| Formula | Space group | System | Theory | Remark | Result | experimental value |
|---|---|---|---|---|---|---|
| CSe2 | P42/mnm | started as P42/mnm | HSE06+D3 | - | a-axis length 5.796 Å; unit-cell edge length c 6.365 Å; density ρ 2.639 g/cm³; average nearest-neighbour interatomic distance 1.686 Å; shortest C nearest-neighbor distance 1.686 Å | - |
| Mo₂Au intermetallic | I4/mmm | at p = 20 GPa | r2SCAN | - | a-axis length 2.624 Å; unit-cell edge length c 13.10 Å; density ρ 14.32 g/cm³; average nearest-neighbour interatomic distance 2.624 Å; shortest Au–neighbor distance in the first coordination shell 2.624 Å; first-shell Au bond distance (max.) 2.859 Å | - |
| Mn3AlB4 | Pmmm | - | PBEsol | - | a-axis length 2.796 Å; lattice constant b 2.917 Å; unit-cell edge length c 8.104 Å; density ρ 5.905 g/cm³; average nearest-neighbour interatomic distance 1.952 Å | - |
| Zr3Se5Te | R3 | -1.5% biaxial strain in the (0001) plane | r2SCAN+D3(BJ) | - | a-axis length 6.517 Å; unit-cell edge length c 19.10 Å; density ρ 5.646 g/cm³; average nearest-neighbour interatomic distance 2.699 Å; shortest Te–neighbor distance in the first coordination shell 2.889 Å; first-shell Te bond distance (max.) 2.889 Å | - |
| Se₆Te₄Zr₅ | P3̄m1 | +0.5% (0001) biaxial strain | r2SCAN+rVV10 | - | a-axis length 3.878 Å; unit-cell edge length c 32.12 Å; density ρ 5.718 g/cm³; average nearest-neighbour interatomic distance 2.765 Å; shortest Se–neighbor distance in the first coordination shell 2.681 Å; first-shell Se bond distance (max.) 2.713 Å | - |
| Ta₈Nb₂MoW intermetallic | I4/mmm | - | r2SCAN | - | a-axis length 4.633 Å; unit-cell edge length c 19.73 Å; density ρ 15.00 g/cm³; average nearest-neighbour interatomic distance 2.814 Å | - |
| Mg₆MnAs₂ (magnesium manganese arsenide) | P6̄2m | P6̄2m chemical order, 50% hetero-pairs | PBEsol | - | a-axis length 7.163 Å; unit-cell edge length c 3.985 Å; density ρ 3.288 g/cm³; average nearest-neighbour interatomic distance 2.766 Å | - |
| AgBC₄N₄ | P4̄3m | - | HSE06 | - | a-axis length 5.783 Å; density ρ 1.912 g/cm³; average nearest-neighbour interatomic distance 1.306 Å; shortest C–neighbor distance in the first coordination shell 1.151 Å; first-shell C bond distance (max.) 1.151 Å | a = 5.732 Å (single crystal, single-crystal X-ray diffraction), density = 1.964 g/cm³ (cubic, X-ray density) |
| PtS₂ (platinum sulfide) | R3̄m | at p = 2 GPa | HSE06+D3 | - | a-axis length 3.491 Å; unit-cell edge length c 17.53 Å; density ρ 6.978 g/cm³; average nearest-neighbour interatomic distance 2.361 Å; shortest Pt–neighbor distance in the first coordination shell 2.361 Å; first-shell Pt bond distance (max.) 2.361 Å | PtS2 (P-3m1) at ambient pressure: density = 7.85 g/cm³ (300 K) |
| Hf₂TiVO₈ (hafnium titanium vanadium oxide) | Pmm2 | - | r2SCAN | - | a-axis length 3.832 Å; lattice constant b 3.904 Å; unit-cell edge length c 10.02 Å; density ρ 6.468 g/cm³; average nearest-neighbour interatomic distance 1.963 Å; shortest V–neighbor distance in the first coordination shell 1.883 Å | - |
| CaAt2 | P-3m1 | +3% biaxial strain in the (0001) plane | HSE06+D3 | - | a-axis length 4.727 Å; unit-cell edge length c 7.199 Å; density ρ 5.484 g/cm³; average nearest-neighbour interatomic distance 3.263 Å; shortest At–neighbor distance in the first coordination shell 3.263 Å; first-shell At bond distance (max.) 3.263 Å | - |
| C15 TaV₂ | - | - | PBEsol | - | a-axis length 7.052 Å; density ρ 10.71 g/cm³; average nearest-neighbour interatomic distance 2.637 Å | a = 7.16 Å (diffraction) |
| Fe₅Pt₄Ni₄ intermetallic | I4/m | at p = 2 GPa | PBEsol | - | a-axis length 9.406 Å; unit-cell edge length c 3.606 Å; density ρ 13.47 g/cm³; average nearest-neighbour interatomic distance 2.520 Å; shortest Pt–neighbor distance in the first coordination shell 2.526 Å; first-shell Pt bond distance (max.) 2.723 Å | - |
| rhombohedral Bi | - | -1.5% strain applied along the [112̄0] axis | r2SCAN | - | a-axis length 4.534 Å; unit-cell edge length c 12.46 Å; density ρ 9.482 g/cm³; average nearest-neighbour interatomic distance 3.062 Å; shortest Bi–neighbor distance in the first coordination shell 3.062 Å; first-shell Bi bond distance (max.) 3.638 Å | unstrained Bi (R-3m): a = 4.55, c = 11.85 Å; unstrained Bi (native bismuth, R-3m): density = 9.8 g/cm³ |
| MgZnO₂ (magnesium zinc oxide) | I4̄2d | -0.75% (001) biaxial strain | PBEsol | - | a-axis length 4.508 Å; unit-cell edge length c 9.290 Å; density ρ 4.280 g/cm³; average nearest-neighbour interatomic distance 1.969 Å; shortest O–neighbor distance in the first coordination shell 1.966 Å; first-shell O bond distance (max.) 1.978 Å | - |
| U₂RuGa₈ intermetallic | P4/mmm | +1.6% strain applied along the [001] axis | PBEsol | not the ground state | a-axis length 4.223 Å; unit-cell edge length c 11.04 Å; density ρ 9.570 g/cm³; average nearest-neighbour interatomic distance 2.754 Å; shortest U–neighbor distance in the first coordination shell 2.940 Å; first-shell U bond distance (max.) 3.410 Å | unstrained U2RuGa8 (P4/mmm): a = 4.293, c = 11.059 Å (diffraction) |